DFT results

formula & symmetry & functional & remark & result & experiment \\
\hline
Zn2SeS & R3m, #160 & DFT (r2SCAN) & - & aa component of the lattice thermal conductivity tensor at 300 K (BTE with r2SCAN force constants) 17.76 W m-1 K-1; κL along b at 300 K (r2SCAN, phonon BTE) 17.76 W m-1 K-1; lattice thermal conductivity along the c axis at 300 K (BTE, r2SCAN) 16.69 W m-1 K-1; phonon MFP at 50% of cumulative κL at 300 K from the Boltzmann transport equation with r2SCAN 214.1 nm; κL (avg., isotopically pure, 300 K, r2SCAN-BTE) 18.29 W m-1 K-1; 4ph scattering rate Γ_4ph normalised by the total rate for heat-carrying modes at 300 K (BTE with r2SCAN force constants) 13.0 % & - \\
gamma-Sr2GeSe4 & - & DFT (r2SCAN) & - & aa component of the lattice thermal conductivity tensor at 300 K (BTE with r2SCAN force constants) 0.47 W m-1 K-1; κL along b at 300 K (r2SCAN, phonon BTE) 0.45 W m-1 K-1; lattice thermal conductivity along the c axis at 300 K (BTE, r2SCAN) 0.51 W m-1 K-1; phonon MFP at 50% of cumulative κL at 300 K from the Boltzmann transport equation with r2SCAN 3.1 nm; κL (avg., isotopically pure, 300 K, r2SCAN-BTE) 0.49 W m-1 K-1; 4ph scattering rate Γ_4ph normalised by the total rate for heat-carrying modes at 300 K (BTE with r2SCAN force constants) 19.8 % & - \\
Y7In3N2 & Cmmm, #65 & DFT (r2SCAN) & without scattering by electrons; metallic, and in good metals electrons carry most of the heat; the lattice part leaves out scattering by electrons, so may be too high & aa component of the lattice thermal conductivity tensor at 300 K (BTE with r2SCAN force constants) 6.05 W m-1 K-1; κL along b at 300 K (r2SCAN, phonon BTE) 2.31 W m-1 K-1; lattice thermal conductivity along the c axis at 300 K (BTE, r2SCAN) 6.09 W m-1 K-1; κL (avg., isotopically pure, 300 K, r2SCAN-BTE) 4.83 W m-1 K-1; lattice thermal conductivity along the most conductive direction at 300 K (BTE, r2SCAN) 6.09 W m-1 K-1 & - \\
GaS & R-3m, #166 & r2SCAN+rVV10 & - & aa component of the lattice thermal conductivity tensor at 300 K (BTE with r2SCAN force constants) 33.34 W m-1 K-1; κL along b at 300 K (r2SCAN, phonon BTE) 33.34 W m-1 K-1; lattice thermal conductivity along the c axis at 300 K (BTE, r2SCAN) 2.78 W m-1 K-1; phonon MFP at 50% of cumulative κL at 300 K from the Boltzmann transport equation with r2SCAN 99.9 nm; κL (avg., isotopically pure, 300 K, r2SCAN-BTE) 24.34 W m-1 K-1; 4ph scattering rate Γ_4ph normalised by the total rate for heat-carrying modes at 300 K (BTE with r2SCAN force constants) 10.0 % & GaS (P63/mmc): thermal conductivity 10 W/(m K) (single crystal, in the basal plane, 295 K, steady-state heat flow) \\